According to PBEsol, MgLa2HfO6 (R-3) has an average volume per atom of 12.9 Å3/atom. At the r2SCANh level, Ga3AlBP5 (R3m) (-1.5% uniaxial strain along [11-20]) shows a theoretical energy band gap of 1.54 eV. At the OFR2 level, BaMgC2O6 (R-3) (remark: doubtful) shows a hole effective mass (harmonic mean over directions) of 2.301 m_0. According to HSE06, Ti2Zr2BiSb (Cmcm) (remark: doubtful: the cell and its end members may not have kept one structure) has an E_mix (ref. TiZrBi and TiZrSb, both I4/mmm) of 3.929 meV atom⁻¹. According to PBEsol, WRu3Co2 (P-6m2) has an enthalpy of formation of 0.17 eV per atom. At the PBEsol level, PdNiSn4 (P4/mmm) shows an enthalpy of formation of -0.33 eV per atom. At the HSE06 level, Mg2Pb4S3Se3 (Cm) shows a theoretical Eg^dir of 1.076 eV. At the HSE06 level, L21 MnCo2Ge (P = 7.5 GPa) shows a theoretical energy band gap of 0.00 eV. Experimentally, MnCo2Ge (L21 Heusler, Fm-3m) at ambient pressure has a band gap of 0 eV (metallic, no gap). At the PBEsol level, RbK3Na2Sb2 (P3m1) shows a me* of 0.11 m_0. According to PET-OMat-S (machine-learned potential), Ce2Mn2SiGe (P4mm) has a highest Γ-point phonon frequency of the simulation cell of 342.2 1/cm and an E_mix (ref. CeMnSi and CeMnGe, both P4/nmm) of 3.44 meV atom⁻¹. According to GW (G₀W₀@r2SCAN), MgZnCd2Te4 (Cm) (+3% biaxial strain parallel to (010)) has a theoretical energy band gap of 1.88 eV. According to HSE06, Mo3N (P-6m2) has a theoretical energy band gap of 0.00 eV.